Computed values

Ga2TeSe (space group R3m); DFT-HSE06; calculated band gap 1.20 eV; vs experiment: GaTe0.5Se0.5 (alloy, monoclinic, C2/m): band gap 1.8 eV (nanostructure, photoluminescence)